Computed values

W2Nb2CN [P3m1]; optB86b-vdW; volume 13.2 A^3/atom
tetragonal InV<sub>2</sub> [No. 139], -1.5% uniaxial strain along [001]; vdW-DF-cx; volume 15.7 A^3/atom
hexagonal CScSeY [No. 187]; PBEsol; volume 17.7 A^3/atom
WCo2B4 [Immm]; r2SCAN; volume 8.1 A^3/atom
tetragonal Cr<sub>2</sub>B (dichromium boride) [No. 140]; r2SCAN; volume 9.2 A^3/atom [measured: volume = 9.67 Å³/atom (diffraction)]
monoclinic BrH<sub>4</sub>ILiNaO<sub>2</sub> [No. 6], at 8 GPa; PBEsol+D3(BJ); volume 11.6 A^3/atom
NiSi2 [Fm-3m], -2.25% biaxial strain in the (110) plane; vdW-DF3-opt2; volume 13.0 A^3/atom [measured: unstrained NiSi2 (Fm-3m): volume = 13.17 Å³/atom (diffraction)]
monoclinic CN<sub>2</sub>VW<sub>2</sub> [No. 5], at 15 GPa; r2SCAN; volume 9.4 A^3/atom
NbOCl2Br [C2/m], at 8 GPa; PET-OMat-S+D3(BJ) (machine-learned potential); volume 19.4 A^3/atom
orthorhombic CdSe<sub>4</sub>TeZn<sub>4</sub> [No. 44]; HSE06; volume 25.4 A^3/atom
rhombohedral Al<sub>2</sub>CO (aluminium monoxycarbide) [No. 166]; PET-OMAD-S+D3(BJ) (machine-learned potential); volume 9.7 A^3/atom
hexagonal IrLaZn [No. 187]; optB88-vdW; volume 22.5 A^3/atom
Ti2W [C2/m]; vdW-DF3-opt2; volume 16.3 A^3/atom
cubic AlSc<sub>2</sub>Zn [No. 225]; HSE06; volume 19.1 A^3/atom
tetragonal AgZn<sub>2</sub>Zr<sub>3</sub> [No. 123]; HSE06; volume 19.1 A^3/atom
cubic HgTe (mercury(II) telluride) [No. 216], +2% uniaxial strain along [111]; HSE06; volume 35.8 A^3/atom [measured: unstrained HgTe (F-43m): volume = 34.01 Å³/atom (diffraction)]
orthorhombic C<sub>4</sub>NbTa<sub>2</sub>W [No. 65]; r2SCAN; volume 10.9 A^3/atom
rhombohedral Pb<sub>3</sub>S<sub>4</sub>Sr [No. 166], +0.5% uniaxial strain along [1-100]; mBEEF; volume 27.3 A^3/atom
V3Fe [Pm-3n]; HSE06; volume 12.0 A^3/atom
orthorhombic AlAs<sub>2</sub>Ga<sub>2</sub>InSb<sub>2</sub> [No. 38]; PBEsol+D3(BJ); volume 26.2 A^3/atom
WO2Cl2 [Cmcm]; r²SCAN+rVV10; volume 20.6 A^3/atom
Ga2Y3N5 [R3m]; PBEsol; volume 15.3 A^3/atom
hexagonal AuZn<sub>4</sub>Zr [No. 191]; r²SCAN+SOC; volume 15.9 A^3/atom
trigonal Cd<sub>5</sub>S<sub>4</sub>Te<sub>2</sub>Zn [No. 156]; PET-OMat-S (machine-learned potential); volume 28.3 A^3/atom
rhombohedral BiRbS<sub>2</sub> [No. 160]; vdW-DF2; volume 31.3 A^3/atom
tetragonal Co<sub>2</sub>GaSc [No. 139]; HSE06; volume 12.9 A^3/atom
orthorhombic CoPTi<sub>2</sub> [No. 38]; PBEsol; volume 13.4 A^3/atom
B1 aluminium nitride; r²SCAN+D3(BJ); volume 8.2 A^3/atom [measured: AlN (P63mc): volume = 10.43 Å³/atom (diffraction)]
tetragonal GaLiS<sub>4</sub>Zn<sub>2</sub> [No. 121]; SevenNet-l3i5 (machine-learned potential); volume 20.2 A^3/atom
CaAu2Al [P63/mmc]; PET-OMat-S (machine-learned potential); volume 21.2 A^3/atom
orthorhombic GaLiSSe [No. 24]; HISS; volume 21.3 A^3/atom
chalcopyrite copper indium disulfide [No. 122], at 1.5 GPa; PET-MAD-S 1.6 (machine-learned potential); volume 20.8 A^3/atom [measured: CuInS2 (I-42d) at ambient pressure: volume = 21.04 Å³/atom (diffraction)]